Ti2Cu3 (Cmcm) / mBEEF (remark: doubtful: it includes the strain energy of another functional's geometry) / formation enthalpy: -0.14 eV per atom [measured: Ti2Cu3 (P4/nmm): formation enthalpy -0.09701 eV/atom (calorimetry)]
orthorhombic PbHg3S2Se2 (Fmm2) / r²SCAN / volume: 29.9 Å3/atom